DFT results

Rb2SnBrCl5 (I4mm) by r²SCAN+rVV10 -> computed direct band gap 2.51 eV, bandgap calculated with spin–orbit coupling (SOC) 2.42 eV
tetragonal CaMnPH (P4/nmm) by DFT-HSE06 -> computed direct band gap 1.59 eV
BaAuP (Cmcm) by DFT-HSE06 -> computed direct band gap 0.22 eV, bandgap calculated with spin–orbit coupling (SOC) 0.18 eV, computed lowest direct bandgap including spin-orbit interaction 0.18 eV
monoclinic Sr2HfMoO6 (P21/c) by DFT-HSE06 -> computed direct band gap 1.61 eV
triclinic Gd6CoCl10 (P-1) by DFT-HSE06 -> computed direct band gap 0.94 eV
monoclinic TlGeClF2 (P21/m) by DFT-HSE06 -> computed direct band gap 4.46 eV, bandgap calculated with spin–orbit coupling (SOC) 4.16 eV, computed lowest direct bandgap including spin-orbit interaction 4.30 eV
AlN (P42/mnm) by DFT-HSE06 -> computed direct band gap 5.20 eV, bandgap calculated with spin–orbit coupling (SOC) 5.20 eV [expt.: AlN (F-43m): smallest direct gap 5.93 eV (film, spectroscopic ellipsometry); AlN (wurtzite, P63mc): band gap 6.3 eV (298 K)]
triclinic Cr4O3F9 (P1) by r²SCAN+U -> computed direct band gap 0.58 eV
monoclinic FeSb3(PO4)4 (Pm) by DFT-HSE06 -> computed direct band gap 1.90 eV, bandgap calculated with spin–orbit coupling (SOC) 1.89 eV
orthorhombic CsBiMgF6 (Imma) by DFT-HSE06 -> computed direct band gap 5.56 eV, bandgap calculated with spin–orbit coupling (SOC) 4.76 eV, computed lowest direct bandgap including spin-orbit interaction 4.76 eV
triclinic C10H16Br2N2O2S (P-1) by DFT-HSE06 -> computed direct band gap 4.80 eV, bandgap calculated with spin–orbit coupling (SOC) 4.70 eV
triclinic SrCo(CO3)2 (P-1) by DFT-HSE06 -> computed direct band gap 4.88 eV
NaUSn2S6 (R3) by DFT-HSE06 -> computed direct band gap 1.13 eV
orthorhombic BaMgSn (Pnma) by DFT-HSE06 -> computed direct band gap 0.29 eV, bandgap calculated with spin–orbit coupling (SOC) 0.09 eV, computed lowest direct bandgap including spin-orbit interaction 0.18 eV
CsNa2Au3Sb2 (R-3m) by DFT-HSE06 -> computed direct band gap 0.58 eV, bandgap calculated with spin–orbit coupling (SOC) 0.24 eV, computed lowest direct bandgap including spin-orbit interaction 0.24 eV
Rb2LaCeS4 (P2/m) by DFT-HSE06 -> computed direct band gap 3.02 eV
monoclinic As4S4 (C2/c) by DFT-HSE06 -> computed direct band gap 2.53 eV, bandgap calculated with spin–orbit coupling (SOC) 2.37 eV [expt.: As4S4 (realgar, P21/c): optical gap 2.4 eV (photoconductivity)]
Bi3CoO7 (Ama2) by DFT-HSE06 -> computed direct band gap 1.36 eV, bandgap calculated with spin–orbit coupling (SOC) 1.37 eV, computed lowest direct bandgap including spin-orbit interaction 1.37 eV
trigonal K2CoAgH6 (P-3m1) by DFT-HSE06 -> computed direct band gap 3.37 eV, bandgap calculated with spin–orbit coupling (SOC) 3.37 eV
rhombohedral K3CePu3Se8 (R-3m) by DFT-HSE06 -> computed direct band gap 0.48 eV
trigonal Mg2Al2S5 (P-3m1) by r²SCAN+rVV10 -> computed direct band gap 2.79 eV
cubic Ra2PdAmO6 (Fm-3m) by DFT-HSE06 -> computed direct band gap 1.18 eV
monoclinic UO2(SeO4) (P21/c) by DFT-r2SCAN -> computed direct band gap 2.59 eV, bandgap calculated with spin–orbit coupling (SOC) 2.21 eV
monoclinic C2H8N8O6Sr (C2/c) by DFT-HSE06 -> computed direct band gap 4.68 eV, bandgap calculated with spin–orbit coupling (SOC) 4.60 eV